DFT results

DFT-PBEsol predicts that B2 YZn (+2% equibiaxial strain in (111), other strain components zero) (remark: without LO-TO splitting) has a highest zone-center phonon frequency of 146 cm⁻¹.
PET-OMat-S+D3(BJ) (machine-learned potential) gives cubic perovskite CsSnF3 (remark: without LO-TO splitting) a highest zone-center phonon frequency of 112 cm⁻¹.
PET-OMat-S (machine-learned potential) gives a two-dimensional structure of ZrSnSe4 (zirconium tin selenide) (remark: without LO-TO splitting) a highest zone-center phonon frequency of 247 cm⁻¹.
EAM (force field) predicts that the Fe-Pt-Pd-Ni compound Fe9PtPdNi [Amm2] (remark: without LO-TO splitting) has a highest zone-center phonon frequency of 267 cm⁻¹.
DFT (r2SCAN) predicts that rock-salt TaC (under biaxial strain of -2.4% in the (001) plane) (remark: without LO-TO splitting) has a highest zone-center phonon frequency of 618 cm⁻¹.
PET-OMat-S (machine-learned potential) gives TiNbAl6 [Cmmm] (-1.5% uniaxial strain along [100]) (remark: without LO-TO splitting) a highest zone-center phonon frequency of 396 cm⁻¹.
MACE-MPA-0 (machine-learned potential) predicts that the Nb-Ti-Al compound NbTi2Al6 [C222] (remark: without LO-TO splitting) has a highest zone-center phonon frequency of 322 cm⁻¹.
PET-OMat-S (machine-learned potential) gives TaWAs2 (tantalum tungsten arsenide) [Pmm2] (under biaxial strain of -1.2% in the (100) plane) (remark: without LO-TO splitting) a highest zone-center phonon frequency of 269 cm⁻¹.
DFT-PBEsol gives AlGaB2N4 [Amm2] (+1% [001] uniaxial strain) (remark: without LO-TO splitting) a highest zone-center phonon frequency of 937 cm⁻¹.
PET-OMat-S (machine-learned potential) gives the Au-Hg compound AuHg3 [Pm-3n] (remark: without LO-TO splitting) a highest zone-center phonon frequency of 134 cm⁻¹.
SevenNet-0 (machine-learned potential) predicts that the Zr-Cu-Zn compound Zr6CuZn [Pm-3] (remark: without LO-TO splitting) has a highest zone-center phonon frequency of 183 cm⁻¹.
MACE-MPA-0 (machine-learned potential) gives InGaAl2S6 (indium gallium aluminum sulfide) [R3] (remark: without LO-TO splitting) a highest zone-center phonon frequency of 345 cm⁻¹.
MACE-MPA-0 (machine-learned potential) gives Fe2MnNiB4 (iron manganese nickel boride) [Pm] (remark: without LO-TO splitting) a highest zone-center phonon frequency of 706 cm⁻¹.
DFT-PBE predicts that NaCl-type CdTe (remark: without LO-TO splitting) has a highest zone-center phonon frequency of 67 cm⁻¹. Experimentally, CdTe (F-43m) has a highest zone-centre phonon of 141 cm⁻¹ (Raman scattering).
GFN1-xTB (tight binding) predicts that SnSi3 (tin silicide) [P-4m2] (at the lattice parameters of GeSi3) (remark: without LO-TO splitting) has a highest zone-center phonon frequency of 520 cm⁻¹.
DFT (r2SCAN) predicts that tetragonal CsO2 [I4/mmm] (-1.2% biaxial strain in the (001) plane) (remark: without LO-TO splitting) has a highest zone-center phonon frequency of 1192 cm⁻¹. When unstrained CsO2 (I4/mmm) is measured, the highest zone-centre phonon is 1134 cm⁻¹ (powder, 295 K, Raman).
MACE-MPA-0 (machine-learned potential) predicts that TiAlN2 (titanium aluminum nitride) [P3m1] (remark: without LO-TO splitting) has a highest zone-center phonon frequency of 708 cm⁻¹.
PET-MAD-S 1.6 (machine-learned potential) predicts that Sc2PBr [P4/mmm] (remark: without LO-TO splitting) has a highest zone-center phonon frequency of 198 cm⁻¹.
CHGNet 0.3.0 (machine-learned potential) predicts that CdZnTe2 (cadmium zinc telluride) [P3m1] (under biaxial strain of +1.5% in the (0001) plane) (remark: without LO-TO splitting) has a highest zone-center phonon frequency of 122 cm⁻¹.
DFT (LDA) gives Ta4GeC3 [P-43m] (remark: without LO-TO splitting) a highest zone-center phonon frequency of 700 cm⁻¹.
GFN1-xTB (tight binding) gives hcp Ru [P63/mmc] (remark: without LO-TO splitting) a highest zone-center phonon frequency of 197 cm⁻¹.
DFT-PBEsol predicts that AlZrCN [P4/mmm] (remark: without LO-TO splitting) has a highest zone-center phonon frequency of 610 cm⁻¹.
DFT-PBEsol gives hexagonal HfB2 (-0.8% [0001] uniaxial strain) (remark: without LO-TO splitting) a highest zone-center phonon frequency of 817 cm⁻¹.
PET-OMAD-S (machine-learned potential) predicts that the Lu-In compound LuIn3 [Pm-3m] (at the lattice parameters of LaIn3) (remark: without LO-TO splitting) has a highest zone-center phonon frequency of 104 cm⁻¹.
SevenNet-l3i5 (machine-learned potential) predicts that Ag2TaNbO6 (silver tantalum niobium oxide) [Fm-3m] (remark: without LO-TO splitting) has a highest zone-center phonon frequency of 921 cm⁻¹.
DFT-PBE gives NbWO5 (niobium tungsten oxide) [I4mm] (remark: without LO-TO splitting) a highest zone-center phonon frequency of 932 cm⁻¹.
MACE-MPA-0+D3(BJ) (machine-learned potential) predicts that a two-dimensional structure of WMoS4 (tungsten molybdenum sulfide) (+1% in-plane biaxial strain) (remark: without LO-TO splitting) has a highest zone-center phonon frequency of 444 cm⁻¹.
PET-OMat-S (machine-learned potential) gives SnZn4SSe4 [C2/m] (remark: without LO-TO splitting) a highest zone-center phonon frequency of 234 cm⁻¹.
DFT (LDA) gives InSnTe2 (indium tin telluride) [P4/mmm] (under biaxial strain of -1% in the (001) plane) (remark: without LO-TO splitting) a highest zone-center phonon frequency of 103 cm⁻¹.
rigid-ion Morse (force field) predicts that MgTiO3 (magnesium titanium oxide) [C2/m] (remark: doubtful: it relaxed to a cell whose proportions differ from the given one's by over 8%; without LO-TO splitting) has a highest zone-center phonon frequency of 815 cm⁻¹. Measurements on MgTiO3 (R-3) find a highest zone-centre phonon of 714 cm⁻¹ (powder, 293 K, Raman spectroscopy).
PET-OMat-S (machine-learned potential) predicts that YInGaSb3 (yttrium indium gallium antimonide) [C2/m] (remark: without LO-TO splitting) has a highest zone-center phonon frequency of 171 cm⁻¹.
PET-OMAD-S (machine-learned potential) predicts that Sn4Ge9Si3 [P3m1] (remark: without LO-TO splitting) has a highest zone-center phonon frequency of 367 cm⁻¹.